r2SCAN gives germanium selenide (GeSe) (R3m, no. 160) a volume of 23.8 Å³/atom. Measurements on GeSe (Pnma) find a volume of 22.91 Å³/atom (diffraction).